Formula; Symmetry; System; Functional; Result; experiment
CdPtF6; R-3; -; PBE; calculated least direct gap 2.08 eV; -
Hf5Au3B; P63/mcm; -; r2SCAN+rVV10; formation energy -0.6 eV per atom; -
NiCoAlO4; P4122; -; r2SCAN+U; "largest atomic moment 1.69 μB; magnetisation 0.00 T; lead of parallel spins over the best other order -3 meV per magnetic atom"; -
barium nitride hydride; R-3m; -; PBE; calculated least direct gap 1.39 eV; -
Ti2CuN; P63/mmc; -; r2SCAN+rVV10; formation energy -1.0 eV per atom; -
1T-TiS2; P-3m1; -; r2SCAN with spin-orbit coupling; valley splitting of the valence edge in r2SCAN 0.000 meV; -
Ca2Lu2O5; Cmcm; -; r²SCAN; "density 6.95 g/cm³; energy above competing phases 37 meV/atom; cohesive energy 6.54 eV/atom"; -
Ra2OSe; P4/nmm; -; HSE06; calculated band gap 2.9 eV; -
K3Ac2Te4I; R-3m; -; HSE06; calculated least direct gap 2.64 eV; -
LiTcO4; C2/c; -; r²SCAN; "density 3.16 g/cm³; cohesive energy 4.94 eV/atom"; -
NaMnBi; P4/nmm; -; r2SCAN+rVV10; volume 26 Å³ per atom; -
hcp Ni; P63/mmc; -; r²SCAN; calculated band gap 0.0 eV; Ni (phase not stated): band gap 0 eV (a metal, no gap)
PbCoF6; R-3; -; r2SCAN+U; "density 5.67 g/cm³; energy above competing phases 17 meV/atom"; -
Fe4Co11Cu; P-43m; -; r²SCAN; "largest atomic moment 2.95 μB; magnetisation 2.11 T; size of the spin polarisation at Fermi level 68 %; lead of parallel spins over the best other order 184 meV per magnetic atom"; -
Hg2ICl; P3m1; -; HSE06; calculated least direct gap 1.99 eV; -
PtTe; P-3m1; -; r2SCAN+rVV10; "density 10.40 g/cm³; energy above competing phases 72 meV/atom; cohesive energy 4.61 eV/atom; states at Fermi level 0.51 per eV per atom"; -
Nb2SeI5; Cc; -; r2SCAN+rVV10; "spin polarisation of a current along its best direction 0.0 %; largest altermagnetic splitting 0.00 eV; mean altermagnetic splitting 0.000 eV; lead of the best altermagnetic order over the best other -6.9 meV per magnetic atom"; -
K3BP2; Immm; -; r²SCAN; volume 30 Å³ per atom; K3BP2 (C2/c): volume 29.20 Å³/atom (diffraction)
Li2AgBiO4; P2/c; -; r²SCAN; formation energy -1.2 eV per atom; -
MnSnO4; I41md; -; r2SCAN+U; calculated least direct gap 1.52 eV; -
ScTiSe2; P-3m1; -; r²SCAN; "density 5.27 g/cm³; cohesive energy 4.97 eV/atom; states at Fermi level 0.49 per eV per atom"; -
CsZnScS3; Cmcm; start: HSE06; GW (G₀W₀@HSE06); calculated band gap 4.1 eV; -
GdMgAu2; P4/mmm; -; PBE; formation energy -0.7 eV per atom; -
PNH3Cl3; Cm; -; r2SCAN+D4; formation energy -0.6 eV per atom; -